{"compound": "Zn₃Cd₂MgSe₆", "space_group": "No. 25", "method": "DD-RSH-CAM", "computed direct band gap [eV]": 2.619}
{"compound": "GaTaZr", "space_group": "No. 74", "method": "HSE06", "ΔHf [eV atom⁻¹]": -0.37}
{"compound": "Cd2Mg2SSe3", "space_group": "Amm2", "method": "r2SCAN-L", "hole conductivity effective mass (directional harmonic mean) [m_e]": 0.455}
{"compound": "Ni₂LaBaAs₂", "space_group": "No. 164", "method": "SCAN", "remark": "doubtful: it includes the strain energy of another functional's geometry", "ΔHf [eV atom⁻¹]": -0.99}
{"compound": "Mg2CdZn2S5", "space_group": "I-4m2", "method": "PBEsol", "bulk modulus B [GPa]": 66}
{"compound": "L10 NiPt", "space_group": "P4/mmm", "method": "EAM (force field)", "frequency of the lowest Γ-point optical mode (negative values denote imaginary frequencies) [cm⁻¹]": 166.7}
{"compound": "rutile GeO2", "space_group": "P42/mnm", "method": "r2SCAN+D3(BJ)", "mean atomic volume [Å³/atom]": 9.2, "experiment": "volume 9.26 Å³/atom (diffraction)"}
{"compound": "TiSSe", "space_group": "P3m1", "method": "rVV10", "frequency of the lowest Γ-point optical mode (negative values denote imaginary frequencies) [cm⁻¹]": 10.90}
{"compound": "Nb₅TaN₆", "space_group": "No. 187", "method": "PBEsol", "electronic density of states near the Fermi level (within about 0.4 eV) [states/eV per atom]": 0.216, "Hill shear modulus [GPa]": 217.3, "Young's modulus (Voigt–Reuss–Hill average) [GPa]": 539.1, "stiffness matrix element C11 [GPa]": 634.9, "stiffness matrix element C12 [GPa]": 222.8, "stiffness matrix element C13 [GPa]": 181.2}
{"compound": "Ag₄SrBa", "space_group": "No. 71", "method": "r2SCAN", "ΔHf [eV atom⁻¹]": -0.28}
{"compound": "GaInPSb", "space_group": "No. 156", "system": "+6.75% shear strain between [0001] and [1-100]", "method": "PBEsol+D3", "frequency of the lowest Γ-point optical mode (negative values denote imaginary frequencies) [cm⁻¹]": 39.56}
{"compound": "Ba₂SiSe₄", "space_group": "No. 11", "method": "r2SCAN", "ΔHf [eV atom⁻¹]": -1.71}
{"compound": "MgInF₃", "space_group": "No. 221", "method": "G0W0+BSE", "refractive index n at 589 nm with electron-hole interaction": 1.933}
{"compound": "InSbTe₂", "space_group": "No. 8", "method": "N12-SX", "mean atomic volume [Å³/atom]": 34.1}
{"compound": "InLiS₂", "space_group": "No. 156", "method": "PBEsol", "bulk modulus B [GPa]": 51}
{"compound": "IrCdNaH₆", "space_group": "No. 216", "system": "at 2.5 GPa", "method": "PET-OMat-S (machine-learned potential)", "mean atomic volume [Å³/atom]": 9.2}
{"compound": "Cu₄NiCo₅La₂", "space_group": "No. 65", "method": "HSE06", "remark": "doubtful: it includes the strain energy of another functional's geometry", "energy of mixing ΔE_mix (reference states: LaNi₃Cu₂ and LaCo₃Cu₂, both in space group P6/mmm) [meV atom⁻¹]": -16.00}
{"compound": "HfCuYS₄", "space_group": "No. 74", "method": "PET-OMAD-S (machine-learned potential)", "frequency of the lowest Γ-point optical mode (negative values denote imaginary frequencies) [cm⁻¹]": 49.45, "directionally averaged lattice thermal conductivity κL at room temperature [W m⁻¹ K⁻¹]": 2.646, "orientation-averaged phonon thermal conductivity at room temperature for isotopically pure material [W m⁻¹ K⁻¹]": 2.652}
{"compound": "SnHgAg₂S₃Se", "space_group": "No. 8", "system": "+1% uniaxial strain along [010]", "method": "PBEsol", "frequency of the lowest Γ-point optical mode (negative values denote imaginary frequencies) [cm⁻¹]": 23.18}
{"compound": "Sc2GaS", "space_group": "C2/m", "method": "r2SCAN", "mean atomic volume [Å³/atom]": 19.2}
{"compound": "BiTl₂Ag₃O₆", "space_group": "No. 12", "system": "+1.6% biaxial strain in the (100) plane", "method": "PET-OMAD-S (machine-learned potential)", "mean atomic volume [Å³/atom]": 16.9}
{"compound": "CdNaRbSe₂", "space_group": "No. 119", "method": "PBEsol", "mean atomic volume [Å³/atom]": 28.4}
{"compound": "Al₄CuPtIr₂", "space_group": "No. 21", "method": "r2SCAN+SOC", "electronic density of states near the Fermi level (within about 0.2 eV) [states/eV per atom]": 0.306}
{"compound": "MgCd2O3", "space_group": "P-3m1", "system": "+0.75% biaxial strain in the (0001) plane", "method": "r2SCAN", "remark": "without LO-TO splitting", "maximum zone-center phonon frequency (no LO-TO splitting) [cm⁻¹]": 515}